Calculated properties

Crystal; Symmetry; System; observed; Method; Remark; Calculated bandgap energy [eV]
hafnium silicate; P-4m2; at a pressure of 20 GPa; HfSiO4 (amorphous) at ambient pressure: band gap 6.0 eV; HSE06; -; 4.08
Hf2O8TiZr; C222; -; -; PBE0; -; 5.29
AlPS4; P222; -; -; HSE06@PBE; -; 3.66
AsGa3P2; Imm2; constrained to the In3P2As lattice; -; PBE+D3+SOC; doubtful: so small a gap may close between the k-points; 0.02
B1 potassium chloride; -; -; band gap 8.7 eV (single crystal, direct); B3PW91; -; 7.04
spinel CoNi2S4; Fd-3m; at 12 GPa; CoNi2S4 (spinel, Fd-3m) at ambient pressure: band gap 0 eV (metallic, no gap); PBEsol; -; 0.00
AlGaNP; P3m1; (10-10) biaxial strain, ε = -3%; -; r2SCAN+rVV10; -; 0.00
ZrGeSi2Se8; I-4; -; -; PBEsol; -; 0.00
O6PbSr2Zr; P4/mmm; -; -; HSE06; -; 1.75
WMo; Ama2; +1.6% biaxial strain in the (010) plane; -; r²SCAN; -; 0.00
AsBiIn3P; Pm; (001) biaxial strain, ε = +0.8%; -; PBE; -; 0.00
Ag3AsSe3; R3c; at 6 GPa; -; PBEsol; -; 0.00
2H-aluminum nitride; -; uniaxial [0001] strain of +1%, laterally clamped; unstrained AlN (wurtzite, P63mc): band gap 6.2 eV (298 K); r²SCAN; -; 4.87
B2NSb; P3m1; -1% biaxial strain in the (0001) plane; -; PBE; -; 0.00
FeNi2Pt; P-3m1; -; -; r²SCAN; -; 0.00
Ge3Si2Sn; Imm2; -3% [010] uniaxial strain; -; LDA; doubtful: the gap is so narrow that the bands may be crossed or inverted; 0.11
Bi2Se4Sn; -; two-dimensional structure; -; PBEsol; doubtful: so small a gap may close between the k-points; 0.03
Hf5C4N; R-3m; -; -; revTPSS; -; 0.00
rock salt germanium telluride; -; -; GeTe (R3m): optical gap 0.8 eV (crystalline, approximate absorption edge, probably Burstein-shifted above the true gap); HSE06; -; 0.48
silver bismuth sulfide; R-3m; -; AgBiS2 (phase not stated): band gap 0.9 eV (reflectivity); PBE0@PBE; -; 1.77
TiW2; I4/mmm; -; -; PBE; -; 0.00
NbTaW2; P2/m; uniaxial [010] strain of +3%, laterally clamped; -; PBE; -; 0.00
Al3Co; P4/mmm; (001) biaxial strain, ε = +0.8%; -; r2SCAN+rVV10; -; 0.00
GeS2Sb2Te2; -; two-dimensional structure; -; HSE06@PBE; -; 0.48
NaCsGeCl6; F-43m; -; -; HSE06@PBE; -; 2.80
BGaP2; P-4m2; 67% unlike-species pairs, Pmm2 ordering; -; HSE06@PBE; -; 1.09
alpha-quartz SiO2; P3221; at 16 GPa; SiO2 (P3221): optical gap 8.5 eV (the onset of absorption, not the exciton's peak, at 80 K, by optical absorption, on a single crystal); GW (G₀W₀@PBE); -; 9.65
Al7BP8; R3m; -; -; PBEsol; -; 1.00
CNNbZr; P4/mmm; -1.5% [001] uniaxial strain; -; vdW-DF-cx; -; 0.00
LiO4V2 spinel; -; (001) biaxial strain, ε = +1.5%; -; rSCAN; -; 0.00
bismuth tantalate; I41/amd; -; BiTaO4 (phase not stated): band gap 2.7 eV; HSE06@PBE; -; 4.03
lutetium nickel borocarbide; I4/mmm; (001) biaxial strain, ε = +3%; unstrained LuNi2B2C (I4/mmm): band gap 0 eV (a metal, no gap); PBE; -; 0.00